PTO (space group I4/mcm), at 8 GPa; DFT-PBE; volume 12 Å³ per atom [experiment: PbTiO3 (P4mm) at ambient pressure: volume = 12.67 Å³/atom (158 K, diffraction)]
TiTaNb2Ir8 (space group R3m); DFT (LDA); density of states within about 0.4 eV of the Fermi level 1.034 states/eV per atom
W3ReSe8 (space group P-6m2), at 4.5 GPa; optB88-vdW; density of states within about 0.4 eV of the Fermi level 0.261 states/eV per atom
Zr5CuSn3 (space group P63/mcm), -3% uniaxial strain along [11-20]; DFT-PBEsol; volume 20 Å³ per atom
titanium ditelluride, two-dimensional structure, isotropic in-plane strain of +2.4%; CHGNet 0.3.0 (machine-learned potential); energy relative to the unstrained cell 1.516 meV/atom; mean in-plane stress, positive in tension 0.235 N/m
CrN (space group P-6m2), -1.2% biaxial strain in the (11-20) plane; AM05; volume 8 Å³ per atom [experiment: unstrained CrN (Fm-3m): volume = 8.92 Å³/atom (diffraction)]
Cs2MnS2 (space group Ibam); PET-OMat-S (machine-learned potential); volume 34 Å³ per atom [experiment: volume = 33.54 Å³/atom (diffraction)]
CoPtGeSi (space group P4mm); PET-OMat-S (machine-learned potential); bulk modulus 174 GPa
HfNbC2 (space group P4/mmm); DFT-PBE; density 10.35 g/cm³; mean distance to the nearest neighbour 2.272 Å; lattice constant a 3.230 Å; lattice constant c 4.545 Å; mean distance from the Nb site to its 6 nearest neighbours 2.280 Å
SrCa3O4 (space group R-3m); DFT-PBEsol; calculated band gap 3.3 eV
wurtzite aluminum arsenide (space group P6_3mc); SCAN; elastic Debye temperature 401.8 K [experiment: AlAs (cubic, F-43m): Debye temperature = 417 K (300 K)]
half-Heusler ScAuSn (space group F-43m), +3% uniaxial deformation along [001], cell otherwise fixed; GW (G0W0@PBE) (remark: doubtful: the gap is so narrow that the bands may be crossed or inverted); calculated smallest direct gap 1.060 eV
Zr4CN3 (space group Pmmm), using the Ti4CN3 cell parameters; DFT-PBE; density of states within about 0.2 eV of the Fermi level 0.251 states/eV per atom
AlIn2GaO6 (space group R3), (0001) plane strained biaxially by -1.5%; DFT-PBE; volume 11 Å³ per atom
La2NiZnO6 (space group R-3), uniaxial strain ∥ [0001]: -1.5%; DFT-PBEsol; volume 11 Å³ per atom
Ca2LaNbO6 (space group Fm-3m); DFT-PBEsol (remark: doubtful); hole mass (harmonic mean over directions) 0.739 m_e
YScAlN3 (space group P3m1); PET-MAD-S 1.6 (machine-learned potential); shear modulus (Hill average) 121.5 GPa; Young's modulus (Hill average) 300.0 GPa; elastic constant C11 356.5 GPa; elastic constant C12 124.5 GPa; elastic constant C13 78.65 GPa; elastic constant C33 422.2 GPa
MnTe (space group Fm-3m), spins ferromagnetic; TPSS; net moment 2.2 μB per atom
Gd3MoC7 (space group Cmcm); PBE+U; lattice constant a 3.794 Å; lattice constant b 18.11 Å; lattice constant c 8.040 Å
Al3V3N8 (space group P-6), uniaxial strain ∥ [1-100]: +0.8%; DFT-PBEsol; lattice constant c 3.111 Å; density 3.300 g/cm³; mean distance to the nearest neighbour 1.777 Å; shortest distance from N to its first shell of neighbours 1.729 Å; longest distance from N to its first shell of neighbours 1.930 Å; mean transverse strain -0.305 %
Zn7CdS8 (space group P3m1), using the MgZn7S8 cell parameters; DFT-PBE; calculated smallest direct gap 1.937 eV
Ba2MnFeO6 (space group P4/mmm), -1.6% uniaxial strain along [100]; DFT-PBEsol; volume 12 Å³ per atom
MnFeNi6 (space group P4/mmm), (001) plane strained biaxially by -2%; DFT-PBEsol; lattice constant a 3.429 Å; lattice constant c 7.157 Å; density 9.136 g/cm³; mean distance to the nearest neighbour 2.425 Å; shortest distance from Ni to its first shell of neighbours 2.425 Å; longest distance from Ni to its first shell of neighbours 2.496 Å
molybdenum disulphide, two-dimensional structure, uniaxially strained by +2% along a shortest lattice vector; DFT-PBE; lowest optical phonon at the zone centre (negative if imaginary) 272.5 cm⁻¹